Simulation summary

Crystal  Symmetry  Case  Method  Remark  Result  lab value
Na4ZrCO6  C2  +3% biaxial strain in the (010) plane, other dimensions held  LDA  doubtful  harmonic mean of the directional hole effective masses 4.619 m₀  -
orthorhombic PtPd<sub>2</sub>Ni<sub>3</sub>Si<sub>3</sub>  Amm2  +2.25% shear strain between [010] and [001]  RPBE  -  calculated band gap E<sub>g</sub> 0.0 eV  -
PbHgS2  R3m  -  PBE+D3(BJ)  doubtful: the cell is unstable against strain in DFT  single-crystal elastic constant C11 77.31 GPa; single-crystal elastic constant C12 55.28 GPa; single-crystal elastic constant C13 46.83 GPa; single-crystal elastic constant C33 121.7 GPa; single-crystal elastic constant C44 -3.29 GPa  -
triclinic Sn<sub>2</sub>Sb<sub>2</sub>Te<sub>5</sub>  P-1  P-1 order with 50% unlike pairs  LDA  doubtful: it includes the strain energy of another functional's geometry  formation energy per atom -0.1 eV/atom  -
monoclinic ordered Ga<sub>0.625</sub>Al<sub>0.375</sub>N  Cm  +1.5% uniaxial strain along [001]  SevenNet-l3i5 (machine-learned potential)  -  E<sub>strained</sub> − E<sub>unstrained</sub> 2.088 meV atom⁻¹; applied uniaxial stress (σ > 0 for tension) 3.966 GPa  -
monoclinic ZrPt<sub>2</sub>NiGe<sub>4</sub>  Pm  -  PET-OMat-S (machine-learned potential)  -  lowest zone-centre optic mode frequency (negative when imaginary) 55.09 cm^-1  -
cubic Ca<sub>3</sub>ZnS<sub>4</sub>  Pm-3m  -  SevenNet-0 (machine-learned potential)  -  mean atomic volume 22 Å^3/atom  -
zinc-blende CuI  -  -  PET-OMat-S (machine-learned potential)  -  mean atomic volume 28 Å^3/atom  volume = 29.08 Å³/atom (diffraction)